| crystal | space group | case | theory | result | expt. |
|---|---|---|---|---|---|
| Na3RuH7 | P42/mnm | - | G₀W₀@r2SCAN | G0W0 onset of fast impact ionisation for electrons 8.8 eV; G_0W_0 lifetime τe at E − E_CBM = 15 eV 0.96 fs; calculated G0W0 quasiparticle gap used in the ionisation rate calculation 4.67 eV | - |
| scandium hafnium nitride (ScHf5N6) | C2/m | - | r2SCAN meta-GGA | logarithmic average phonon frequency ω_log in r2SCAN 26.9 meV; intrinsic London penetration depth calculated with r²SCAN 34 nm; clean-limit coherence length (r2SCAN) 106 nm; superconducting gap variation over the Fermi surface (r2SCAN) 47 %; λ⟨ω²⟩ (r2SCAN) 1096 meV² | - |
| PrGeH | Cmcm | - | r2SCAN meta-GGA | formation energy from the elements -0.8 eV atom⁻¹ | - |
| Ca-Cu-In compound CaCu4In | F-43m | - | G₀W₀@r2SCAN | G0W0 electron lifetime at 2 eV 19.4 fs; G₀W₀ IMFP for 2 eV electrons 9.1 nm; G₀W₀ IMFP for 5 eV electrons 1.9 nm; hot-hole lifetime at 2 eV (G0W0) 10.7 fs; hot-hole inelastic mean free path λh at 2 eV from one-shot GW 1.3 nm | - |
| NaTe2IO8 | C2/c | temperature: 300 | Boltzmann equation in PET-MAD, on a structure that the potential relaxed and DFT didn't | orientationally averaged κph at T = 300 K from the BTE with MLIP force constants 2.57 W/(m·K); BTE-calculated κ_latt in the direction of easiest heat flow at 300 K (ML interatomic potential) 3.23 W/(m·K); κL along the lowest-κ direction at 300 K (MLIP, BTE) 1.48 W/(m·K); highest-to-lowest directional ratio of lattice thermal conductivity κl at 300 K obtained by solving the BTE with a machine learning potential (MLP) 2.18; isotopically pure mean κL at 300 K (MLIP, BTE) 2.58 W/(m·K); mean frequency-normalised phonon linewidth at 300 K from MLIP-based Boltzmann transport 2.45 % | - |
| lithium calcium nitride (LiCaN) | Pnma | - | HSE06 hybrid DFT | calculated minimum direct band gap 2.43 eV | - |
| BaFe(SO4)2 | P-1 | - | r2SCAN+U | mass density 3.90 g cm⁻³; E_compound − E_competing phases 17 meV atom⁻¹ | - |
| beta-VTeO4 | - | - | r2SCAN+U | atomic volume 14 Å3/atom | volume = 13.41 Å³/atom (diffraction) |
| samarium copper antimonide (SmCuSb2) | P4/nmm | (112)-oriented surface | r2SCAN meta-GGA | E_surf 0.8 J m-2 | - |
| cubic potassium tantalate | - | - | MPB, on r2SCAN with the gap of HSE06 | minimum center-to-center spacing of two waveguides at a wavelength of 450 nm 669 nm | - |
| CaCu3Sn4O12 | Im-3 | gap: HSE06, wavelength: 289, period: 117, width: 35, height: 175 | Meep, on r2SCAN+U with the gap of HSE06 | wire-grid extinction ratio (ER) at λ = 289 nm 9.6 dB; transmission of the wire grid at 289 nm 71 % | - |
| potassium sodium titanium oxide (KNaTiO3) | C2/c | - | r2SCAN meta-GGA | formation energy from the elements -2.7 eV atom⁻¹ | - |